First-principles data

AgGa2O4H in R-3m was studied in r²SCAN+rVV10, where its ρ equals 6.40 g cm⁻³, its ΔE vs. competing phases equals 21 meV per atom and its crystal binding energy relative to isolated atoms equals 4.47 eV/atom.

Within Boltzmann transport at a constant relaxation time (r²SCAN's bands fitted to HSE06's, with spin-orbit coupling), OsPbTl2O6 in R-3, No. 148 is found to have a thermopower at 600 K for electron doping of 10²¹ cm⁻³ within the constant scattering time approximation of -125 μV/K, a conductivity mass for p-type doping of 10²¹ cm⁻³ at 600 K of 0.56 m₀, a thermoelectric power for 10²¹ holes/cm³ at 600 K assuming a constant relaxation time of 94 μV/K, an n-type power factor anisotropy at 600 K (best-axis peak over worst-axis value at the same doping) of 2.3, a thermoelectric power factor (PF) anisotropy ratio, best/worst axis, with hole doping optimised for the best axis (T = 600 K) of 1.7 and a N_v*K* (n-type, n = 10²¹ cm⁻³, T = 600 K) of 3.3.

Within r²SCAN+rVV10, Li2ZnCl4 in I-42m (remark: without LO-TO splitting) is found to have a highest-frequency Γ mode without LO–TO splitting of 366 1/cm. In the lab, Li2ZnCl4 (Fd-3m) shows a highest zone-centre phonon of 291 cm⁻¹ (powder, FT-Raman spectroscopy).

Within phonons alone in PBEsol, at 300 K, ScPd5H4 in Cmmm is found to have an electronic mean free path ℓ at T = 300 K of 7.5 nm.